We ran r²SCAN on ordered ZnIn1.5Al0.5O4 (R-3m) and found that its formation energy is -2.0 eV/atom. We ran PBEsol+D3(BJ)-ATM on CsUZrTe5 (Pmma) (+2.25% shear strain between [001] and [010]) and found that its density of states within about 0.4 eV of the Fermi level is 0.884 states/eV per atom, its spin polarisation near the Fermi level is 69.18 % and its largest spin moment on one atom is 1.784 μB. We ran r²SCAN on BaLaPSe (R3m) and found that its formation energy is -2.0 eV/atom. We ran HSE on CaPbSn2O6 (Pmm2) and found that its calculated band gap is 3.0 eV. We ran BLYP on PtTi4Al5 (P4/m) and found that its density of states within about 0.2 eV of the Fermi level is 0.610 states/eV per atom. We ran HSE on BaNiGa2 (Cmcm) and found that its density of states within about 0.2 eV of the Fermi level is 0.432 states/eV per atom. When PbCd4S5 (Imm2) is calculated with mBJ, the hole mass (harmonic mean over directions) is 2.551 m_e. We ran HSEsol on AgGaS2 (R3m) and found that its onset of strong absorption (10 per μm) is 3.060 eV, its reflectance at 589 nm is 26.20 %, its refractive index at 589 nm is 3.095, its extinction coefficient at 589 nm is 0.074, its refractive index at 193 nm is 2.298 and its extinction coefficient at 193 nm is 1.598. When AgGaS2 (chalcopyrite, I-42d) is measured, the refractive index is 2.32. When ordered Cd0.25Hg0.25Zn0.5Te (Aem2) (Cm ordering, 62% unlike pairs) is calculated with r²SCAN, the volume is 32 Å³/atom. When NiAgSn6 (P-3) is calculated with PET-OMat-S (machine-learned potential), the volume is 25 Å³/atom. We ran r2SCANh on Sn4SO7 (R3) (shear strain of +4.5% between the [0001] and [1-100] directions) and found that its calculated band gap is 1.5 eV. When C8H6I4 (P-1) (at 4.5 GPa) is calculated with TASK, the calculated band gap is 2.5 eV. We ran DFT-LDA on BiSbSe4 (C2/m) (remark: doubtful: it includes the strain energy of another functional's geometry) and found that its formation energy is -0.2 eV/atom. When BaLaNiSbO6 (Cm) is calculated with GGA-PBEsol, the density is 7.141 g/cm³, the mean distance to the nearest neighbour is 2.106 Å, the lattice constant a is 9.794 Å, the lattice constant b is 5.655 Å, the lattice constant c is 5.708 Å and the β of the conventional cell is 125.6 °. When Ir2Cu4Al9 (P-3m1) is calculated with GGA-PBEsol, the formation energy is -0.5 eV/atom. We ran MACE-MPA-0 (machine-learned potential) on LaAuAl (C2/m) and found that its shear modulus (Hill average) is 16.32 GPa, its Young's modulus (Hill average) is 43.40 GPa, its Poisson's ratio (Hill average) is 0.330, its longitudinal speed of sound in a polycrystal is 2.841 km/s, its transverse speed of sound in a polycrystal is 1.431 km/s and its elastic Debye temperature is 162.9 K. When Pb2ZrO4 (I4/mmm) is calculated with GGA-PBEsol, the formation energy is -2.0 eV/atom. We ran GGA-PBEsol on Zn5SeTe4 (I-4) and found that its volume is 27 Å³/atom. When LaPt12B6 (R-3m) is calculated with GGA-PBEsol, the density is 16.18 g/cm³, the mean distance to the nearest neighbour is 2.243 Å, the lattice constant a is 10.61 Å, the lattice constant c is 8.036 Å and the mean distance from the Pt site to its first shell of neighbours is 2.282 Å. We ran AM05 on Co2FeAl (Fm-3m) and found that its density of states within about 0.2 eV of the Fermi level is 0.309 states/eV per atom, its mean Fermi velocity is 5.563 10⁵ m/s, its spin polarisation near the Fermi level is 42.33 % and its largest spin moment on one atom is 2.678 μB. Experimentally, CoFe0.5Al0.5 (Pm-3m) has an ordered moment of 2.68 μB (film, 10 nm, for Fe, 300 K, XMCD sum rules). When Hf2NiSi2 (C2/m) is calculated with PET-OMat-S (machine-learned potential), the bulk modulus is 166 GPa. When Ag2HgGeSe3Te (Cm) is calculated with PET-OMat-S (machine-learned potential), the volume is 29 Å³/atom. When CrMoPAs3 (Cm) is calculated with GGA-PBEsol, the volume is 15 Å³/atom. We ran r²SCAN on Li2NiIn (F-43m) and found that its elastic constant C44 is 48.88 GPa, its Poisson's ratio (Hill average) is 0.289, its longitudinal speed of sound in a polycrystal is 4.372 km/s, its transverse speed of sound in a polycrystal is 2.380 km/s and its elastic Debye temperature is 323.1 K. When Sr2RuCoO6 (C2/m) is calculated with GGA-PBEsol, the volume is 11 Å³/atom. We ran GFN1-xTB (tight binding) on Al5As4P (I-4) and found that its bulk modulus is 68 GPa. We ran HSE06+D3 on C4H12F4O2Se2Sn2 (P-1) (+2.4% [100] uniaxial strain) and found that its calculated band gap is 4.7 eV. We ran PBEsol0 on FeGaI6 (Cm) (at 1 GPa) and found that its calculated band gap is 2.5 eV. When Y2CuO4 (I4/mmm) is calculated with SevenNet-l3i5 (machine-learned potential), the formation energy is -2.7 eV/atom. We ran PET-OMat-S (machine-learned potential) on SrLaAu4Sn4 (P4mm) and found that its volume is 26 Å³/atom. When TlPtAsO6 (P312) is calculated with MACE-MPA-0 (machine-learned potential), the lowest optical phonon at the zone centre (negative if imaginary) is 82.73 cm⁻¹. When AgGaTe2 (P-4m2) is calculated with r²SCAN, the median energy of the optical transitions is 3.439 eV.